First-principles data

| Crystal | Space group | lab value | Method | Cell length a [Å] | Unit cell dimension b [Å] | c-axis length [Å] | Unit-cell angle β [°] |
|---|---|---|---|---|---|---|---|
| indium(III) chloride | C2/m | a = 6.415, b = 11.09, c = 6.292 Å (229.99 K, X-ray diffraction, on the paper's own axes) | r²SCAN+D3 | 6.431 | 11.122 | 6.316 | 109.43 |